Simulation summary

Q: What does DFT-LDA give for 3R-MoS2?
A: The mean atomic volume is 16.8 Å^3/atom.
In experiments on it, the volume is 17.73 Å³/atom (diffraction).